At the PBEsol+D3(BJ) level, a nanosheet of CdI2-type MgBr<sub>2</sub> in P-3m1 (1 ML) shows a ΔH<sub>f</sub> of -1.81 eV/atom. According to DFT-PBE, orthorhombic ZnSiN2 in Pna21 (remark: doubtful: it includes the strain energy of another functional's geometry) has a ΔH<sub>f</sub> of -0.80 eV/atom. At the MACE-MPA-0 (machine-learned potential) level, Mg2SnS4 in Pnma shows a ΔH<sub>f</sub> of -0.98 eV/atom. According to TPSS, α-cristobalite SiO<sub>2</sub> (remark: doubtful: it includes the strain energy of another functional's geometry) has a ΔH<sub>f</sub> of -2.89 eV/atom. Measurements on SiO2 (P41212) find a formation enthalpy of -909 kJ/mol (α-cristobalite, 298 K). According to DFT (LDA), monoclinic In<sub>2</sub>SiGeO<sub>7</sub> in Cm has a ΔH<sub>f</sub> of -2.30 eV/atom. At the PET-OMat-S+D3(BJ) (machine-learned potential) level, epsilon-GaSe shows a ΔH<sub>f</sub> of -0.56 eV/atom. In the lab, it shows a formation enthalpy of -159 kJ/mol (298 K). According to DFT-r2SCAN, orthorhombic PdSn<sub>4</sub> in Ccce has a ΔH<sub>f</sub> of -0.15 eV/atom. When it is measured, the formation enthalpy is -135 kJ/mol. At the PBE+D3(BJ) level, orthorhombic LaYTe<sub>6</sub> in Amm2 shows a ΔH<sub>f</sub> of -1.03 eV/atom. At the DFT-PBE level, MnP-type PtGe in Pnma (remark: doubtful: it includes the strain energy of another functional's geometry) shows a ΔH<sub>f</sub> of -0.42 eV/atom. Experimentally, it has a formation enthalpy of -90.79 kJ/mol, or -0.4705 eV/atom (direct synthesis calorimetry). According to PBE+D4, NaLiCO3 in C2/m has a ΔH<sub>f</sub> of -1.75 eV/atom. At the DFT-PBE level, rhombohedral CaHfO<sub>2</sub>F<sub>2</sub> in R3m shows a ΔH<sub>f</sub> of -3.57 eV/atom. According to DFT-PBEsol, Ti2SnN3Br in P4/mmm has a ΔH<sub>f</sub> of -0.77 eV/atom. According to DFT-PBEsol, rhombohedral Pb<sub>2</sub>PF in R-3m (remark: doubtful: it includes the strain energy of another functional's geometry) has a ΔH<sub>f</sub> of -0.79 eV/atom. According to DFT-PBEsol, orthorhombic TiNiGe<sub>2</sub> in Pmn2<sub>1</sub> has a ΔH<sub>f</sub> of -0.40 eV/atom. According to DFT-PBE, monoclinic Y<sub>3</sub>Sc<sub>4</sub>N<sub>7</sub> in C2/m has a ΔH<sub>f</sub> of -1.79 eV/atom. At the DFT-PBE level, monoclinic Ca<sub>2</sub>ZrTiO<sub>6</sub> in C2/m shows a ΔH<sub>f</sub> of -3.22 eV/atom.